Ge₄IrK [I4/mcm] was studied in r²SCAN, where its bulk modulus equals 46 GPa.

HLiSe [P6₁] was studied in GGA-PBE, where its volume equals 23.3 Å³ per atom.

Within PBE, from the elastic constants, SSiTh [P4/nmm] is found to have a longitudinal sound speed of a polycrystal of 4.87 km/s, a shear sound speed of a polycrystal of 2.69 km/s and a Debye temperature from the elastic constants of 315 K.

Co₄Si₃Ti₃ [P3m1] was studied in r²SCAN, where its energy of formation equals -0.68 eV per atom.

Within r²SCAN, LaHg2 [P6/mmm] (no spin) is found to have a volume of 26.6 Å³ per atom. Experiment gives LaHg2 (P6/mmm) a volume of 25.83 Å³/atom (diffraction).

Within r²SCAN, O₃TlV [Cm] is found to have a volume of 16.2 Å³ per atom.

Within r²SCAN+rVV10, Be₁₁C₄N₂ [P4̄m2] is found to have an energy of formation of -0.52 eV per atom.

PbMnO3 [R-3] was studied in r²SCAN+U, where its largest atomic moment equals 2.60 μB, its magnetisation equals 0.00 T and its lead of parallel spins over the best other order equals -2 meV per magnetic atom.

Cs2HgPb [P63/mmc] was studied in r²SCAN+rVV10, where its net moment equals 0.00 μB per atom.

HSi2O3Cl [Cm] was studied in optB86b-vdW, where its exfoliation energy equals 13.2 meV/Å².

Within r²SCAN, Cs₉Ni₈O₁₇ [P1̄] (remark: the magnetic order is undecided) is found to have a net moment of 0.24 μB per atom.

Within r²SCAN+U, FeLiO₂ [Pmc2₁] is found to have a volume of 10.9 Å³ per atom.